Crystal & Symmetry & System & measured & Functional & Volume per atom [Å^3/atom] \\
\hline
trigonal TaSi$_3$C$_2$Ge$_2$ & P3m1 & - & - & rev-vdW-DF2 & 15.1 \\
In2Ga3As5 & I-4m2 & +1.5% uniaxial strain along [110] & - & GGA-PBEsol & 24.9 \\
rhombohedral ordered In$_{0.5}$Al$_{0.5}$N & R$\bar{3}$m & - & - & GGA-PBEsol & 10.4 \\
orthorhombic CsCNS & Pnma & +1% (001) biaxial strain & unstrained CsCNS (Pnma): volume = 26.31 Å³/atom (diffraction) & GGA-PBEsol & 25.8 \\
monoclinic CuZr & Cm & -1.5% (010) biaxial strain & - & PET-OMAD-S (machine-learned potential) & 16.7 \\
beta-Si3N4 & P63/m & -2.4% biaxial strain in the (10-10) plane & unstrained Si3N4 (P63/m): volume = 10.39 Å³/atom (150 K, diffraction) & MACE-MPA-0 (machine-learned potential) & 10.3 \\
rhombohedral Sc$_2$GaAlSe$_6$ & R3 & - & - & GGA-PBEsol & 23.0 \\
Ge3Si & P63mc & - & - & GFN1-xTB (tight binding) & 23.7 \\
monoclinic Fe$_2$BSb & P2$_1$ & +2.25% (001) biaxial strain & - & MACE-MPA-0 (machine-learned potential) & 14.2 \\
rhombohedral ordered Sc$_{0.5}$Ga$_{0.5}$N & R$\bar{3}$m & - & - & PET-OMAD-S (machine-learned potential) & 10.3 \\
tetragonal CdSn$_2$ZnO$_4$ & P4mm & at a pressure of 2 GPa & - & r2SCAN+rVV10 & 14.3 \\
cubic ZrNb$_2$ & Fd$\bar{3}$m & - & - & r²SCAN & 20.1 \\
trigonal ordered W$_{0.5}$Mo$_{0.5}$B$_2$ & P$\bar{3}$m1 & -1.2% (0001) biaxial strain & - & MACE-MPA-0 (machine-learned potential) & 9.2 \\
HfZrSnO6 & P3m1 & - & - & PW91 & 11.1 \\
α-calcium & - & at a pressure of 4 GPa & Ca (Fm-3m) at ambient pressure: volume = 43.63 Å³/atom (299 K, diffraction) & GGA-PBE & 35.5 \\
wurtzite zinc(II) oxide & - & - & volume = 11.90 Å³/atom (298 K, diffraction) & PET-MAD-S 1.6 (machine-learned potential) & 11.8 \\
rhombohedral ordered Cd$_{0.5}$Zn$_{0.5}$Se & R3m & - & - & GGA-PBE & 26.6 \\
tetragonal MnCuCd$_2$ & P4/mmm & +1.2% (001) biaxial strain & - & MACE-MPA-0 (machine-learned potential) & 17.3 \\
Pb2Cd2SSe3 & Pm & - & - & PET-OMat-S (machine-learned potential) & 26.1 \\
Mo2SSe2Te & P3m1 & - & - & PBE+D3(BJ) & 20.1 \\
tetragonal BiGaAl$_2$Sb$_4$ & P$\bar{4}$m2 & - & - & RPBE & 34.4 \\
orthorhombic Zr$_2$MoN$_3$ & Immm & at a pressure of 12 GPa & - & r²SCAN & 11.0 \\
zinc-blende BP & F-43m & +2.4% biaxial strain in the (001) plane & unstrained BP (F-43m): volume = 11.68 Å³/atom (diffraction) & PET-MAD-S 1.6 (machine-learned potential) & 12.1 \\
hexagonal PbSiC$_2$ & P$\bar{6}$m2 & - & - & r2SCAN+rVV10 & 18.2 \\